| Formula | Symmetry | System | Functional | Remark | Result | experiment |
|---|---|---|---|---|---|---|
| Mo5Ni4 | No. 139 | ε_[110] = +1%, uniaxial | DFT (r2SCAN) | - | mean transverse strain -0.404 % | - |
| TiMn4Mo | No. 216 | - | PET-OMat-S (machine-learned potential) | without LO-TO splitting | highest zone-center phonon frequency 339 cm-1 | - |
| Sc3SbTe2 | No. 12 | atomic ordering with Immm symmetry | DFT (r2SCAN) | - | volume 25.6 Å³/atom | - |
| Sn4HgSe2Te3 | No. 160 | - | PET-OMAD-S (machine-learned potential) | - | lowest optical phonon at the zone centre (negative if imaginary) 32.01 cm⁻¹ | - |
| MnFe2Pt2Pd5 | No. 99 | under biaxial strain of -1.6% in the (001) plane | DFT (PBEsol) | - | net magnetic moment 1.16 μB/atom | - |
| copper(II) sulfide (CuS) | No. 156 | - | DFT (PBEsol) | - | volume 16.9 Å³/atom | CuS (P63/mmc): volume = 16.82 Å³/atom (55 K, diffraction) |
| Zn2Sb2O7 | No. 12 | - | DFT (r2SCAN) | - | calculated smallest direct gap 2.451 eV | - |
| Mg4Hg2STe5 | No. 156 | - | rSCAN | - | density of states within about 0.4 eV of the Fermi level 0.264 states/eV per atom | - |